PdCuAsSe (P4/nmm) by LDA => computed band gap 0.00 eV
ordered Rb0.75K0.25I (Cmmm) by SOGGA11-X => computed band gap 6.19 eV
MgO2 (Immm) by r2SCAN => computed band gap 2.12 eV [observed: MgO2 (Pa-3): optical gap 4.41 eV (nanostructure, UV-Vis absorption)]
M'-LuTaO4 (P2/c), +2.4% biaxial strain in the (100) plane by r2SCAN+SOC => computed band gap 4.65 eV
MgCdSn2As4 (I-4) by PBEsol+D3(BJ) => computed band gap 0.19 eV
Cs3Au2Cl2Br3 (I4/mmm) by HSE06 => computed band gap 2.35 eV
NaInSe2 (P-3m1) by HSE06 => computed band gap 1.96 eV
La2RuAgC (P4/mmm) by HISS => computed band gap 0.00 eV
NaAl2S3I (Cm), -2.25% biaxial strain in the (001) plane, other dimensions held by HSE06 => computed band gap 3.45 eV
KBaAgVSe4 (I-4) by HSE06 (remark: doubtful) => computed band gap 0.53 eV
LaYTe2F2 (P2/m) by CAM-B3LYP+SOC => computed band gap 3.60 eV
Lu2CrO6 (I-42m), on the lattice of Lu2MoO6 by r2SCAN+rVV10 => computed band gap 2.40 eV
MnSeF (P3m1), +0.75% shear strain between [11-20] and [1-100] by rVV10 => computed band gap 0.00 eV
Cu2AlBSe4 (I-4) by B3LYP => computed band gap 2.97 eV
ordered InTe0.5Se0.5 (R3m) by rev-vdW-DF2 => computed band gap 0.00 eV
WPtCd (P4/nmm), -1.5% biaxial strain in the (001) plane by PBEsol => computed band gap 0.00 eV
MgSbTe2Br (C2/m) by HSE06 => computed band gap 1.84 eV
YAl (Pm-3m) by BEEF-vdW => computed band gap 0.00 eV
chalcopyrite AgTlSe2, -2.25% biaxial strain in the (100) plane by optB88-vdW => computed band gap 0.00 eV [observed: unstrained AgTlSe2 (phase not stated): band gap 0.72 eV]
CoPt5 (P-62m) by HSE06 => computed band gap 0.00 eV
Rb2LuSbTe4 (P2/m) by optB88-vdW => computed band gap 1.27 eV
BAl6P6As (R3m) by HSE06 => computed band gap 1.42 eV
CaLaTeSe (R3m) by HSE03 => computed band gap 0.00 eV
TiTaMoRh (F-43m) by HSEsol => computed band gap 0.00 eV